DFT results

compound & space group & case & method & remark & result & experimental value \\
\hline
Ca2Pb3O8 & C2/m & pressure: 5 GPa & r2SCAN & - & calculated band gap 1.8 eV & - \\
Cd2Zn3S3Se2 & R3m & - & LDA & - & volume 22 Å³ per atom & - \\
La3Tl2Ga & P-3m1 & - & HSE06 & - & volume 30 Å³ per atom & - \\
Pb4MgS4Se & R-3m & - & MACE-MPA-0 (machine-learned potential) & - & lowest optical phonon at the zone centre (negative if imaginary) 26.61 cm⁻¹ & - \\
CoPdNi4 & Cmmm & - & BLYP & - & calculated band gap 0.0 eV & - \\
AuCuZnAl & F-43m & - & r2SCAN+rVV10 & - & density of states within about 0.2 eV of the Fermi level 0.174 states/eV per atom; mean Fermi velocity 14.79 10⁵ m/s & - \\
HgTe (mercury telluride) & P42/mnm & ε_biax = +0.5% in the (001) plane & optPBE-vdW & - & energy relative to the unstrained cell 0.233 meV/atom; mean in-plane stress, positive in tension 0.197 GPa & - \\
CGeSi6 & Cm & - & HSE06 & - & volume 17 Å³ per atom & - \\
ScRu6P4 & P-6m2 & - & r2SCAN & - & density of states within about 0.4 eV of the Fermi level 0.430 states/eV per atom & - \\
K2ZnSiTe4 & I-42m & - & HSE06 & - & highest zone-centre vibration of the computed cell 365.1 cm⁻¹ & - \\
CdHg2BeS4 & Cm & - & r2SCAN+rVV10 & doubtful: it includes the strain energy of another functional's geometry & formation energy -0.6 eV per atom & - \\
MgPb4Se2Te3 & R3m & - & r2SCAN & without LO-TO splitting & highest zone-center phonon frequency 264 cm⁻¹ & - \\
GaVO4 (gallium vanadate) & Fd-3m & - & r2SCAN+D3(BJ)-ATM & - & hole mass (harmonic mean over directions) 1.873 m_e & - \\
cubic calcium fluoride & - & uniaxial [110] strain of +0.75% & WC & - & calculated smallest direct gap 7.538 eV & unstrained CaF2 (fluorite, Fm-3m): smallest direct gap = 11.7 eV (single crystal, Γ15-Γ1 interband transition, above exciton peak, reflection spectra) \\
NiWO4 & P2/c & -1% biaxial strain in the (001) plane & HSE06 & not the ground state & largest spin moment on one atom 1.752 μB; energy relative to the unstrained cell 2.098 meV/atom; mean in-plane stress, positive in tension -3.114 GPa & NiWO4 (P2/c): ordered moment = 2.25 μB (for Ni, by neutron diffraction, on a single crystal) \\
Li2Ba2ZrSe5 & C2/m & - & PBEsol & - & mean electron effective mass 0.44 electron masses & - \\
Sr3Al2As4 & C2/c & +1.5% biaxial strain in the (100) plane, other dimensions held & DD-PBE0 & - & calculated band gap 1.8 eV & - \\
Ti & P6/mmm & +0.75% uniaxial strain along [0001] & r2SCAN & - & lattice constant a 4.562 Å; lattice constant c 2.846 Å; density 4.649 g/cm³; mean distance to the nearest neighbour 2.704 Å; shortest distance from Ti to its first shell of neighbours 2.634 Å; longest distance from Ti to its first shell of neighbours 2.994 Å & Ti (omega, P6/mmm): a = 4.614, c = 2.832 Å (polycrystal, metastable phase retained after 11 GPa shock, high purity, neutron diffraction); unstrained Ti (phase not stated): density = 4530 kg/m³, or 4.53 g/cm³ (100 K) \\
AlAuOSe & Cmme & - & r2SCAN & - & volume 16 Å³ per atom & - \\
Ba2MgWO6 (barium magnesium tungstate) & Fm-3m & cell parameters taken from Ba2CdWO6 & r2SCAN & - & mean distance to the nearest neighbour 2.182 Å; mean distance from the Mg site to its 6 nearest neighbours 2.228 Å & - \\
BaMgIn2 & Fm-3m & - & PBEsol & - & formation energy -0.3 eV per atom & - \\
HfTiZnIn & P4mm & +1.2% biaxial strain in the (001) plane & LDA & - & calculated band gap 0.0 eV & - \\
In3P2Bi & I-4m2 & - & PBEsol & - & volume 29 Å³ per atom & - \\
In2SeS & R3m & - & PET-MAD-S 1.6+D3(BJ) (machine-learned potential) & without LO-TO splitting & highest zone-center phonon frequency 278 cm⁻¹ & - \\